[r²SCAN] Ba2ZrSnO6 (space group P4/mmm): E_form = -3.09 eV per atom
[HSE06] L12 TiAl3 (space group Pm-3m), +0.5% uniaxial strain along [110]: mean density of states in a window of roughly ±0.2 eV centred on E_F = 0.493 states/eV per atom, avg. Fermi velocity v_F = 5.839 10⁵ m/s, ΔE vs. the undeformed cell = 0.213 meV/atom, applied uniaxial stress (σ > 0 for tension) = 0.914 GPa
[PBEsol] ScCuIn (space group P6_3/mmc): a = 4.482 angstrom, cell length c = 6.262 angstrom, volumetric mass density = 6.807 g/cc, average nearest-neighbor distance ⟨d_NN⟩ = 2.733 angstrom
[vdW-DF] Ca2La2O2S3 (space group C2/m): E_form = -2.83 eV per atom
[PBEsol] YAl2Ge2 (space group P-3m1): mean density of states in a window of roughly ±0.2 eV centred on E_F = 0.310 states/eV per atom
[MS-B86bl] elpasolite (NaK2AlF6): E_form = -3.07 eV per atom
[r²SCAN] ordered Hf0.5Ti0.5Mo (space group Fm-3m): calculated band gap = 0.00 eV
[LDA] Ti3Cu (space group Pm-3n): Voigt-Reuss-Hill Poisson ratio ν_VRH = 0.320, longitudinal wave velocity of the polycrystalline aggregate = 6.136 km/s, polycrystalline transverse sound velocity = 3.155 km/s, Debye temperature from elastic constants = 432.3 K
[HSE06] NbCo2Zn (space group Fm-3m): net magnetic moment μ = 0.79 μ_B/atom
[PET-OMAD-S (machine-learned potential)] Mg2Ga3AlO8 (space group R3m), -1.5% (0001) biaxial strain: ΔE vs. the undeformed cell = 5.416 meV/atom, ⟨σ_∥⟩ (tension positive) = -5.764 GPa
[BLYP] Mo2Rh3Ag3 (space group Amm2): mean density of states in a window of roughly ±0.2 eV centred on E_F = 0.963 states/eV per atom
[PET-OMat-S (machine-learned potential)] Mg2CoZn3 (space group R-3m): bulk modulus K = 79 GPa
[r²SCAN] Fe3Al2Si (space group P4/mmm): lowest ω_opt(Γ) (< 0 if imaginary) = 162.8 cm^-1
[r²SCAN] GeSi2 (space group Imma), uniaxial strain ∥ [010]: +0.5%: lowest ω_opt(Γ) (< 0 if imaginary) = 110.2 cm^-1, average lattice thermal conductivity at room temperature = 58.64 W m⁻¹ K⁻¹, average lattice thermal conductivity of the isotopically pure crystal at room temperature = 66.40 W m⁻¹ K⁻¹
[r²SCAN] TaIr (space group P4/mmm): average volume per atom = 15.8 Å³/atom [experimental value: TaIr (Pmma): volume = 15.47 Å³/atom (diffraction)]
[LDA] Hf3Sb (space group Pm-3m) (remark: without LO-TO splitting): highest optical phonon frequency at Γ = 166 cm^-1